With PBEsol, we obtain for tetragonal Ni2AuIn (#123) a volume of 14.2 Å³ per atom.
Calculations on Ru6In5Sn (Cmmm) (+1% biaxial strain in the (001) plane) with PBEsol yield a volume of 16.3 Å³ per atom.
With PET-OMat-S (machine-learned potential), we obtain for trigonal MgZn5Se2Te4 (#156) (+0.75% uniaxial strain parallel to [1-100]) a volume of 28.4 Å³ per atom.
Calculations on cubic potassium hexahydridosilicate (K2SiH6) (#225) with PET-MAD-S 1.6 (machine-learned potential) yield a volume of 12.9 Å³ per atom.
With GFN1-xTB (tight binding), we obtain for Ge5Si10C (P3m1) a volume of 21.4 Å³ per atom.
Calculations on tetragonal CaTiO3 (I4/mcm) (+1.5% uniaxial strain along [110]) with rigid-ion Morse (force field) yield a volume of 11.4 Å³ per atom. As measured, unstrained CaTiO3 (I4/mcm) has a volume of 11.76 Å³/atom (298 K, diffraction).
With PET-OMat-S (machine-learned potential), we obtain for monoclinic FeCoPd4Ni10 (#12) (+1% uniaxial strain parallel to [010]) a volume of 12.3 Å³ per atom.
Calculations on monoclinic Al3Se2S (#15) with r2SCAN yield a volume of 19.1 Å³ per atom.
With r2SCAN, we obtain for orthorhombic MgTa2S4 (#44) (P = 16 GPa) a volume of 16.2 Å³ per atom.
With HSE06, we obtain for tetragonal RbKTiCl6 (#82) a volume of 28.4 Å³ per atom.
Calculations on Ruddlesden–Popper K2SrTa2O7 (-2% uniaxial strain parallel to [110]) with PBEsol yield a volume of 14.1 Å³ per atom. As measured, unstrained K2SrTa2O7 (I4/mmm) has a volume of 14.42 Å³/atom (diffraction).
With PET-OMat-S (machine-learned potential), we obtain for orthorhombic CsGdCdSe3 (#63) a volume of 33.4 Å³ per atom. As measured, it has a volume of 31.48 Å³/atom (153 K, diffraction).